Computed values

Q: What does r²SCAN+rVV10 give for an arsenic substitutional on selenium (site 5 of 5) in monoclinic Pt$_{4}$SSe$_{7}$ (space group Pm, #6) (7.14% As)?
A: The lattice constant a is 5.066 Å, the lattice constant b is 7.462 Å, the lattice constant c is 6.457 Å, the mean distance from the doped site to its 3 nearest neighbours is 2.507 Å and the change in volume per atom is -3.104 %.

Q: What does PBE+D3(BJ) give for monoclinic I$_{2}$SSb$_{2}$Se (space group P2$_{1}$/m, #11)?
A: The lattice constant a is 8.537 Å, the lattice constant b is 4.086 Å, the lattice constant c is 10.27 Å and the β of the conventional cell is 91.07 °.

In experiments on GeRb2Se3 (C2/m), a = 13.885, b = 7.133, c = 9.984 Å (X-ray diffraction, on the paper's own axes).
Q: What does DFT (PBEsol) give for monoclinic GeRb$_{2}$Se$_{3}$ (space group C2/m, #12)?
A: The lattice constant a is 13.89 Å, the lattice constant b is 7.069 Å, the lattice constant c is 9.988 Å and the β of the conventional cell is 124.5 °.

Task: estimate the PBE+D3(BJ) result for trigonal STe$_{5}$Zr$_{3}$ (space group P3m1, #156).
Answer: lattice constant a 3.834 Å and lattice constant c 19.32 Å

Q: What does DFT (r2SCAN) give for GaInN2 (space group P3m1)?
A: The lattice constant a is 3.365 Å and the lattice constant c is 5.509 Å.

Task: estimate the PBE+D3(BJ) result for Hf3SSe5 (space group P3m1).
Answer: lattice constant a 3.704 Å and lattice constant c 18.09 Å

Q: What does DFT (PBE) give for a gallium substitutional on silicon in monoclinic GeN$_{2}$OSi (space group Cm, #8) (16.7% Ga)?
A: The lattice constant a is 5.731 Å, the lattice constant b is 9.273 Å, the lattice constant c is 5.087 Å, the mean distance from the doped site to its 4 nearest neighbours is 1.889 Å and the change in volume per atom is 3.224 %.

Task: estimate the DFT (r2SCAN) result for trigonal CHfNNb (space group P3m1, #156).
Answer: lattice constant a 3.116 Å and lattice constant c 5.429 Å